{"formula": "Cs2SnS3", "sg": "Cmcm", "xc": "r2SCAN+rVV10", "volume [Å³/atom]": 33.2}
{"formula": "NaPdH", "sg": "P4/mmm", "xc": "DFT-r2SCAN", "volume [Å³/atom]": 12.4}
{"formula": "HgUO4", "sg": "Cmmm", "xc": "r2SCAN+rVV10", "volume [Å³/atom]": 15.1}
{"formula": "Ca4TiN4", "sg": "P-1", "xc": "DFT-PBEsol", "volume [Å³/atom]": 15.3, "experiment": "volume 15.77 Å³/atom (diffraction)"}
{"formula": "TlTaS3", "sg": "Pnma", "xc": "DFT-r2SCAN", "volume [Å³/atom]": 23.8, "experiment": "volume 22.97 Å³/atom (diffraction)"}
{"formula": "CePdZnIn", "sg": "F-43m", "xc": "DFT-PBE", "volume [Å³/atom]": 20.8}
{"formula": "NaAg2Sn", "sg": "Fm-3m", "xc": "DFT-r2SCAN", "volume [Å³/atom]": 20.0}
{"formula": "Ba2Pt", "sg": "R-3m", "xc": "DFT-r2SCAN", "volume [Å³/atom]": 46.0}
{"formula": "K3Ni(CN)3", "sg": "P6_3/m", "xc": "DFT-r2SCAN", "volume [Å³/atom]": 21.8}
{"formula": "TlCu3TiSe4", "sg": "P-43m", "xc": "r2SCAN+rVV10", "volume [Å³/atom]": 24.3}
{"formula": "K2S3", "sg": "Cmc21", "xc": "DFT-r2SCAN", "volume [Å³/atom]": 27.3, "experiment": "volume 27.08 Å³/atom (diffraction)"}
{"formula": "LiTeI", "sg": "P4_1", "xc": "r2SCAN+rVV10", "volume [Å³/atom]": 33.8}
{"formula": "Li9Al3B16", "sg": "R-3m", "xc": "DFT-r2SCAN", "volume [Å³/atom]": 10.4}
{"formula": "SrO2 (strontium dioxide)", "sg": "I4/mmm", "xc": "DFT-r2SCAN", "volume [Å³/atom]": 13.9, "experiment": "volume 13.76 Å³/atom (diffraction)"}
{"formula": "L12 NbRu3", "sg": "Pm-3m", "xc": "DFT-r2SCAN", "volume [Å³/atom]": 14.5}
{"formula": "AgBCl4", "sg": "I-4", "xc": "DFT-PBEsol", "volume [Å³/atom]": 24.4}
{"formula": "PdSiS3", "sg": "Pmma", "xc": "HSE06+D3", "volume [Å³/atom]": 19.7}
{"formula": "LaTh2", "sg": "Immm", "xc": "DFT-r2SCAN", "volume [Å³/atom]": 33.0}
{"formula": "Na9H4F5", "sg": "C2/m", "xc": "HSE06+D3", "volume [Å³/atom]": 12.1}
{"formula": "elpasolite Cs2NaSbCl6", "xc": "DFT-r2SCAN", "volume [Å³/atom]": 31.4}
{"formula": "Zn2(SeO3)Cl2", "sg": "Pccn", "xc": "r2SCAN+rVV10", "volume [Å³/atom]": 18.0, "experiment": "volume 18.69 Å³/atom (diffraction)"}
{"formula": "KNaLiPd3", "sg": "R3m", "xc": "DFT-r2SCAN", "volume [Å³/atom]": 19.1}
{"formula": "Tl2Te (thallous telluride)", "sg": "P6_3/mmc", "xc": "r2SCAN+rVV10", "volume [Å³/atom]": 36.3, "experiment": "Tl2Te (C2/c): volume 32.68 Å³/atom (293 K, diffraction)"}
{"formula": "1T-Nb2CS2", "sg": "P-3m1", "xc": "DFT-r2SCAN", "volume [Å³/atom]": 16.6, "experiment": "volume 15.82 Å³/atom (diffraction)"}